Computed values

| crystal | space group | system | observed | theory | result |
|---|---|---|---|---|---|
| LiInPCl | P-6m2, No. 187 | - | - | PBE | N(E) within ~0.2 eV of EF 0.873 states/eV per atom; mean magnitude of the group velocity on the Fermi surface 2.233 10⁵ m/s |
| Li2AuSn | F-43m | at 1.5 GPa | - | PBEsol+D3(BJ) | calculated bandgap energy 0.00 eV |
| Na4CuPdF8 | P-1, No. 2 | (100) biaxial strain, ε∥ = +1.6%, ε⊥ = 0 | - | MACE-MPA-0 (machine-learned potential) | strain energy 1.680 meV per atom; average of the two in-plane principal stresses (tension taken as positive) 1.173 GPa |
| Zn2SSe | P3m1 | - | - | PET-MAD-S 1.6 (machine-learned potential) | cell volume per atom 21.1 Å^3/atom |
| Ga2O3 (gallium sesquioxide) | R-3, No. 148 | - | Ga2O3 (C2/m): band gap 4.8 eV | HSE06@PBE | calculated bandgap energy 4.39 eV |
| LiPd | P-6m2, No. 187 | - | volume 13.76 Å³/atom (diffraction) | PBEsol | cell volume per atom 13.5 Å^3/atom |
| SrS | Fm-3m | on the lattice of SrSe | unstrained SrS (rock salt, Fm-3m): band gap 4.3 eV (indirect) | GW (G₀W₀@PBE) | calculated bandgap energy 4.22 eV |
| Ni3Cd3AlAs | Pmm2, No. 25 | - | - | PBEsol | distance from Ni to its farthest first-shell neighbor 3.021 Å |